Q: What does DFT-r2SCAN give for TaNbAsP (Cm) (uniaxial [010] strain of -1.2%)?
A: The theoretical band gap is 0.00 eV.

Task: estimate the r2SCAN+rVV10 result for buetschliite (K₂CaC₂O₆) ((101̄0) biaxial strain, ε = -2%).
Answer: theoretical band gap 5.12 eV

Task: estimate the revPBE+D3(BJ) result for Sb₄S₃Te₃ (Immm).
Answer: theoretical band gap 0.00 eV

Task: estimate the DFT-PBE result for Sn₅Ge₃ (tin germanide) (P4̄3m) (+2.4% biaxial strain parallel to (001), zero out-of-plane strain).
Answer: theoretical band gap 0.00 eV

Task: estimate the DFT-HSE06 result for Hg3STe2 (P3m1) (-0.75% uniaxial strain along [0001]).
Answer: theoretical band gap 0.00 eV

Q: What does WC give for KO₃Cl (Pnma) (under +6.75% shear between [001] and [100])?
A: The theoretical band gap is 5.58 eV.
Experiment gives unstrained KO3Cl (P21/m) a band gap of 8.0 eV (reflection and photoemission yield spectra).

Task: estimate the HSEsol result for Pb₂SnTiO₆ (lead tin titanium oxide) (P4mm) ((001) biaxial strain, ε = +1%).
Answer: theoretical band gap 3.44 eV

Q: What does DFT-r2SCAN give for La2Ti2O7 (Cmc21) (-0.75% biaxial strain in the (001) plane)?
A: The theoretical band gap is 3.46 eV.
Measurements on unstrained La2Ti2O7 (monoclinic perovskite, P21) find a band gap of 3.8 eV.

Q: What does RPBE give for RbCuVN₂ (rubidium copper vanadium nitride) (P4̄m2)?
A: The theoretical band gap is 0.00 eV.

Task: estimate the DFT-PBE result for Ru₃Co₂Ni intermetallic (P3̄m1) (at the lattice parameters of Fe₃Co₂Ni).
Answer: theoretical band gap 0.00 eV

Q: What does DFT-HSE06 give for Al₃B₃N₅As (Amm2)?
A: The theoretical band gap is 0.00 eV.

Q: What does optB88-vdW give for Rb3Cl2Br (P-3m1) (on the lattice of Cs3Cl2Br)?
A: The theoretical band gap is 4.00 eV.

Q: What does vdW-DF-cx give for Co4InBi (P-6m2) (at 12 GPa)?
A: The theoretical band gap is 0.00 eV.

Task: estimate the GFN1-xTB (tight binding) result for SnW₂MoS₈ (tin tungsten molybdenum sulfide) (P3m1) (uniaxial [112̄0] strain of -1%) (remark: doubtful: it relaxed to a cell whose proportions differ from the given one's by over 8%).
Answer: theoretical band gap 0.34 eV

Task: estimate the PBE+D3(BJ) result for MgCdSn₂Se₄ (magnesium cadmium tin selenide) (Cmmm) (uniaxial [001] strain of +1.6%).
Answer: theoretical band gap 0.00 eV

Q: What does GFN1-xTB (tight binding) give for W₃MoS₄Se₄ (P3m1) (-3% biaxial strain parallel to (0001), zero out-of-plane strain)?
A: The theoretical band gap is 0.92 eV.